Formula & Symmetry & System & Theory & Remark & Work function [eV] & experiment \\
\hline
Hf$_5$Se$_6$Te$_4$ & No. 8 & free-standing 2D crystal, 1 layer & rVV10 & - & 5.0 & - \\
ScIrAl$_2$ & - & slab model of the (001) surface, about 14 Å thick (on the ordered crystal's own axes), with Si for the outermost Al & HLE17 & - & 5.4 & - \\
nickel monoboride (NiB) & No. 141 & (1 1 0) facet, 4.1 Å film & DFT-PBEsol & - & 5.4 & - \\
CuZnAs (0001) & No. 164 & 21.6 Å film & DFT-PBEsol & - & 5.1 & - \\
Y$_3$CuAl$_3$Si$_2$ (10$\bar{1}$0) & No. 189 & 17.8 Å film & r²SCAN+SOC & - & 2.9 & - \\
Mn$_2$Ga$_5$ (1 0 0) & No. 127 & 4.3 Å film & DFT-PBEsol & - & 4.4 & - \\
Sc$_5$PS$_4$ (0 0 1) & No. 71 & 9.1 Å film & DFT-PBEsol & - & 3.1 & - \\
Ag2GaAl4 & R-3m & (11-20) surface, 7.5 Å film & DFT-PBEsol & - & 4.3 & - \\
Ti3AgS6 & R-3 & (11-20) surface, 11.7 Å film & DFT-HSE06 & - & 5.4 & - \\
Sc$_3$NiC$_4$ (1 0 0) & No. 71 & 6.8 Å film & DFT-HSE06 & - & 3.7 & - \\
Sc$_4$Te$_4$Se (1 1 0) & No. 12 & 3.8 Å film & r²SCAN+SOC & - & 4.0 & - \\
Ti$_3$Au$_4$Al (1 0 0) & No. 139 & 6.6 Å film & DFT-PBEsol & - & 4.3 & - \\
BaSr & - & slab model of the (001) surface, about 10 Å thick & DFT-HSE06 & doubtful: this k-mesh is coarse for a metal & 2.4 & - \\
SrCaGe (10$\bar{1}$0) & No. 189 & 6.9 Å film & HSE03+SOC & doubtful & 2.5 & - \\
BaCu (11$\bar{2}$0) & No. 166 & 4.4 Å film & SG4 & - & 2.4 & BaCu (P63/mmc): work function = 2.5 eV \\
ScZnSn (0 1 0) & No. 62 & 8.6 Å film & DFT-r2SCAN & - & 4.3 & - \\